- ZnAl2Se4 [P-42m]: DD-RSH-CAM theoretical direct band gap 3.427 eV; vs experiment: ZnAl2Se4 (I-4): band gap 3.68 eV (single crystal, 10 K, direct, from A exciton series limit, E||c, excitonic reflection spectra)
- CaNi3ZnAl [P2/m]: PET-OMat-S (machine-learned potential) lowest Γ-point phonon frequency excluding acoustic modes (imaginary reported as negative) 117.8 1/cm
- HfTi2PtS8 [C2/m]: PBEsol mean atomic volume 19 Å³/atom
- TiAuIn2 [P4/mmm]: HSE06 Debye temperature from elastic constants 256.1 K
- La3Zn2Ga [P4/mmm]: PBEsol mean atomic volume 25 Å³/atom
- SrAl2 [I41/amd]: HSE06 E_f -0.2 eV per atom
- Ge3S3SeTe2 [P31m], keeping the Hf3S3SeTe2 lattice: rVV10 (remark: without LO-TO splitting) top zone-centre optical mode 262 1/cm
- RbCdIrBr4Cl2 [C2], ε_biax = +1.2% in the (100) plane: r²SCAN longest Rb–neighbour distance in the first coordination sphere 3.559 Å, strain along the (100) plane normal -1.167 %
- Hf4AlP [I422]: SevenNet-0 (machine-learned potential) mean atomic volume 19 Å³/atom
- MgGeN2 [P63/mmc]: PBEsol+SOC hole effective mass (harmonic mean over directions) 1.268 m₀
- Nb3MoRu2 [P4/mmm]: MACE-MPA-0 (machine-learned potential) C44 58.42 GPa, Poisson's ratio (Hill) 0.367, v_L (polycrystal) 5.697 km/s, speed of sound (shear waves, polycrystal) 2.614 km/s, Debye temperature from elastic constants 345.0 K
- Sc6Ga2O [Fm-3m]: PBEsol (remark: without LO-TO splitting) top zone-centre optical mode 474 1/cm
- VRh [Pm-3m]: HSE06 mean atomic volume 14 Å³/atom; vs experiment: VRh (P4/mmm): volume 13.58 Å³/atom (diffraction)
- rutile CrO2 [P42/mnm]: r²SCAN+SOC (remark: not the ground state) DOS within ~0.2 eV of E_F 0.418 states/eV per atom, largest local magnetic moment (spin contribution) 2.026 μ_B, magnitude of the largest atomic orbital magnetic moment 0.029 μ_B
- SrSc2O4 [P21/m]: r²SCAN (remark: without LO-TO splitting) top zone-centre optical mode 585 1/cm
- Cs2MoF5 [P4/mmm]: LDA (remark: not the ground state; doubtful) electron band mass 1.51 m₀
- KLiSeO4 [F-43m]: HSE06 mean atomic volume 19 Å³/atom
- FrRb3Te2 [P-4m2]: PBEsol theoretical band gap E_g 1.6 eV
- Rb4SnP2 [R-3m]: r²SCAN E_f -0.2 eV per atom
- Sn2SSeTe2 [P3m1]: optB88-vdW E_f -0.2 eV per atom
- InGa2AsSb2 [P3m1]: LDA (remark: without LO-TO splitting) top zone-centre optical mode 226 1/cm
- InAl3As4 [Pmm2]: GFN1-xTB (tight binding) mean atomic volume 23 Å³/atom
- Fe2NiPd [C2/m]: HSE06 mean atomic volume 13 Å³/atom
- V3Ir5 [Amm2]: MS2 (remark: doubtful: it includes the strain energy of another functional's geometry) E_f -0.5 eV per atom